Computed values

According to DFT (r2SCAN), V<sub>2</sub>O<sub>3</sub>F<sub>3</sub> (#1) has a volume of 12.7 Å³ per atom. According to the Boltzmann equation for a metal (r2SCAN, scaled by Ziman's formula, with PBEsol's spin-orbit correction), GaPtY (#62) has a phonon-limited resistivity at 77 K by Ziman's formula in r2SCAN, with any correction for spin-orbit coupling of 8.33 μΩ cm. As measured, Ni2InSbO6 (R3) has an ordered moment of 1.89 μB (trigonal corundum-related Ni3TeO6 type, for Ni, 1.7 K, neutron powder diffraction). According to r2SCAN+U, Ni2InSbO6 (R3) has a largest atomic moment of 1.69 μB, a magnetisation of 0.00 T and a lead of parallel spins over the best other order of -21 meV per magnetic atom. According to DFT (r2SCAN), AgAlSiO4 (R3c) has a volume of 18.1 Å³ per atom.